We ran DFT (LDA) on the (101) surface plane of SrNi2Ge2 (strontium nickel germanide) in I4/mmm (11.5 Å slab) and found that its E_vac − EF is 4.6 eV. When a freestanding sheet of aurous iodide (AuI) in P42/ncm (3-layer stack) is calculated with HSEsol, the theoretical minimum direct band gap is 2.533 eV. When a neutral H interstitial in Fe2S3 in R-3c (30-atom cell) is calculated with DFT-PBE, the largest host-atom relaxation distance is 0.219 Å. When O replacing H (2-fold site) in K2MgH4 (potassium magnesium hydride) in I4/mmm (2.78% O doping, +3.6% biaxial strain in the (001) plane) is calculated with DFT-PBEsol (remark: doubtful: the moment doesn't fit the electron count, so bands are partly filled on this k-mesh), the net spin magnetisation per cell is 0.816 Bohr magnetons and the highest spin moment of any atom is 0.101 Bohr magnetons. When a (010)-oriented SnGe2N4 surface in P21/m (8.1 Å slab) is calculated with DFT-PBE, the VBM depth below vacuum is 5.8 eV. When PtNiSi in F-43m is calculated with DFT-PBEsol, the lowest zone-centre optic mode frequency (negative when imaginary) is 209.0 cm^-1. When HfW2ZrSi4 (hafnium tungsten zirconium silicide) in Pm is calculated with PET-OMat-S (machine-learned potential), the enthalpy of formation is -0.4 eV atom⁻¹. When Al4PAs3 in Pmm2 is calculated with DFT-PBE, the static relative permittivity is 11. When a neutral Al-on-Sb antisite (next to 3 Al and 1 Ga) in Ga2Al3As3Sb2 in P1 (supercell of 30 atoms) is calculated with DFT-PBEsol, the mean outward NN displacement Δr around the defect is -0.096 Å and the largest host-atom relaxation distance is 0.145 Å. When Cs3Bi2AsF18 in P-3 is calculated with DFT (r2SCAN), the E_mix (ref. CsAsF6 and CsBiF6, both R-3) is 2.301 meV/atom. We ran SevenNet-l3i5 (machine-learned potential) on Ge4CoSi11 in Cm (middle impurity pair) and found that its energy change ΔE on forming the pair from isolated defects is 0.192 eV. We ran DFT-PBE on Cu2As (copper arsenide) in P4/nmm and found that its cell length a is 3.824 Å, its cell parameter along the c axis is 5.936 Å, its ρ is 7.729 g/cm3, its average nearest-neighbor distance ⟨dNN⟩ is 2.486 Å and its minimum atomic pair distance r_min is 2.445 Å. Experimentally, it has a = 3.788, c = 5.942 Å. When a freestanding sheet of Ga2SeS is calculated with DFT-PBE, the mixing enthalpy ΔH_mix with respect to GaSe and GaS in the same 2D structure is 3.757 meV/atom. When ScGaN2 (scandium gallium nitride) in Fd-3m is calculated with DFT-PBE (remark: doubtful: it includes the strain energy of another functional's geometry), the enthalpy of formation is -1.0 eV atom⁻¹. When Al3GaAs4 (aluminum gallium arsenide) in P-43m is calculated with DFT-PBEsol (remark: doubtful: it includes the strain energy of another functional's geometry), the E_mix (ref. AlAs and GaAs, both F-43m) is 3.026 meV/atom. When a (11-20)-oriented Ca2SeTe surface in R3m (9.5 Å slab) is calculated with HSE06@PBE, the theoretical minimum direct band gap is 3.236 eV. When iron monoselenide (FeSe) in P4/nmm is calculated with rev-vdW-DF2 (remark: doubtful), the cell length a is 3.643 Å, the cell parameter along the c axis is 5.472 Å, the ρ is 6.166 g/cm3, the average nearest-neighbor distance ⟨dNN⟩ is 2.300 Å and the average spacing between adjacent layers is 5.472 Å. In experiments on it, a = 3.775, c = 5.527 Å (B10) and the density is 6.7 g/cm³ (300 K). When a (11-20)-oriented Si2GeSn surface in R3m (6.2 Å slab, dangling bonds saturated with H) is calculated with DFT-PBEsol, the theoretical minimum direct band gap is 1.335 eV. When a (11-20)-oriented wurtzite zinc monoselenide surface (10.1 Å slab) is calculated with Stillinger-Weber (force field), the surface energy σ is 1.0 J m-2. As measured, ZnSe (F-43m) has a surface energy of 0.6 J/m² ((110) face, fracture energy, fracture experiments). We ran revPBE on Cu replacing Zn in MgZnO2 (magnesium zinc oxide) in P4/mmm (-1.5% biaxial strain in the (001) plane, 1/8 doping) and found that its ΔE_sub is 2.2 eV. When the (110) surface of fluorite-type PtAl2 in Fm-3m (12.6 Å film) is calculated with DFT (LDA) (remark: doubtful: it includes the strain energy of another functional's geometry), the surface energy σ is 1.5 J m-2. When PdNi4 intermetallic in R-3m is calculated with DFT-PBE, the average volume per atom is 12 Å3/atom. We ran PBE+D3(BJ) on a (11-20)-oriented GaAl2PAs2 surface in P3m1 (7.9 Å slab) and found that its E_vac − E_CBM is 4.2 eV. When the (010) surface plane of sinoite (disilicon dinitride oxide) (11.0 Å slab) is calculated with DFT-PBEsol, the theoretical VBM–CBM gap is 3.1 eV.